{"formula": "GeHfO4", "sg": "P-6m2", "xc": "HSE06@PBE", "theoretical smallest direct gap [eV]": 6.044}
{"formula": "MgZn2O3", "sg": "P63mc", "case": "+2% biaxial strain in the (10-10) plane", "xc": "DFT-PBE", "theoretical smallest direct gap [eV]": 1.206, "experiment": "MgZn2O3 (alloy, P63mc): band gap = 3.99 eV (film, optical transmission)"}
{"formula": "ordered KTa0.5Nb0.5O3", "sg": "Fm-3m", "xc": "DFT-HSE06", "theoretical smallest direct gap [eV]": 3.075}
{"formula": "Al3InN6Sc2", "sg": "Cm", "case": "-1.5% biaxial strain in the (001) plane", "xc": "TPSS", "theoretical smallest direct gap [eV]": 2.062}
{"formula": "rhombohedral F3Ga", "xc": "DFT-HSE06", "theoretical smallest direct gap [eV]": 7.068, "experiment": "band gap = 9.8 eV"}
{"formula": "3C-CSi", "sg": "F-43m", "xc": "DFT-PBE", "theoretical smallest direct gap [eV]": 4.527, "experiment": "smallest direct gap = 6.0 eV (cubic, 300 K)"}
{"formula": "BO4P", "sg": "P21", "case": "at 15 GPa", "xc": "HSE06@PBE", "theoretical smallest direct gap [eV]": 9.598}
{"formula": "N4Zr3", "sg": "I-43d", "xc": "HSE06@PBE", "theoretical smallest direct gap [eV]": 2.865, "experiment": "N4Zr3 (cubic Th3P4 type, I-43d): band gap = 1.6 eV (direct; spectroscopy combined with theory, soft X-ray spectroscopy)"}
{"formula": "2H-WTe2", "sg": "P63/mmc", "case": "+1.5% biaxial strain in the (0001) plane", "xc": "DFT (LDA)", "theoretical smallest direct gap [eV]": 0.856}
{"formula": "ordered AlAs0.5Sb0.5", "sg": "P-4m2", "case": "+2% biaxial strain in the (001) plane", "xc": "DFT-HSE06", "theoretical smallest direct gap [eV]": 1.282}
{"formula": "Sc2GaN3", "sg": "P-3m1", "xc": "GW (G0W0@PBE)", "theoretical smallest direct gap [eV]": 3.021}
{"formula": "AuBr", "case": "2D sheet, +3% uniaxial strain in its plane, at right angles to a shortest lattice vector", "xc": "TPSS", "theoretical smallest direct gap [eV]": 2.148}
{"formula": "ordered In0.5Al0.5Sb", "sg": "P-4m2", "case": "at 2 GPa", "xc": "GW (G0W0@LDA)", "theoretical smallest direct gap [eV]": 1.164}
{"formula": "ScInN2", "sg": "R-3m", "case": "-0.75% uniaxial strain along [0001]", "xc": "PBEsol0", "theoretical smallest direct gap [eV]": 4.120}
{"formula": "CGe2O2", "sg": "I-4m2", "case": "+0.5% biaxial strain in the (001) plane", "xc": "DFT (LDA)", "theoretical smallest direct gap [eV]": 1.435}
{"formula": "O9Pb3TiZr2", "sg": "Pm", "case": "-1% biaxial strain in the (001) plane", "xc": "HSEsol", "theoretical smallest direct gap [eV]": 4.098}
{"formula": "SrZrO3", "sg": "P4mm", "case": "on the lattice of SrTiO3", "xc": "GW (G0W0@LDA)", "theoretical smallest direct gap [eV]": 5.541}
{"formula": "In2GaSb3S9", "case": "sheet", "xc": "PW91", "theoretical smallest direct gap [eV]": 1.190}
{"formula": "Ge2O5Sc2", "sg": "P-3m1", "xc": "GW (G0W0@PBE)", "theoretical smallest direct gap [eV]": 1.488}
{"formula": "B4 MgO", "case": "+1.6% uniaxial strain along [0001]", "xc": "GW (G0W0@PBE)", "theoretical smallest direct gap [eV]": 5.713, "experiment": "unstrained MgO (rocksalt, Fm-3m): band gap = 7.5 eV (direct)"}
{"formula": "InN6Sc5", "sg": "P2/m", "xc": "PBEsol0", "theoretical smallest direct gap [eV]": 2.210}
{"formula": "Ga3AlO6", "sg": "Cm", "xc": "DFT-PBEsol", "theoretical smallest direct gap [eV]": 2.495, "experiment": "Al0.5Ga1.5O3 (alloy, monoclinic beta, C2/m): band gap = 5.15 eV (film, XPS energy loss onset)"}
{"formula": "Ga2Al3P5", "sg": "C2", "case": "on the lattice of Ga2Al3As5", "xc": "HSE06@PBE", "theoretical smallest direct gap [eV]": 2.539}
{"formula": "ordered Mg0.5Cd0.5ZnSiO4", "sg": "C2", "case": "-1.5% biaxial strain in the (010) plane, other dimensions held", "xc": "DFT-r2SCAN", "theoretical smallest direct gap [eV]": 3.400}